Crystal & Method & Lattice constant a [Å] & Lattice constant b [Å] & Lattice constant c [Å] & measured \\
\hline
marcasite-type ruthenium diarsenide & PBE0 & 5.408 & 6.179 & 2.966 & a = 5.41, b = 6.17 Å (on the paper's own axes) \\
orthorhombic potassium sulphate & rev-vdW-DF2 & 7.454 & 5.743 & 10.046 & a = 7.429, b = 5.73, c = 10.01 Å (100 K, diffraction, on the paper's own axes) \\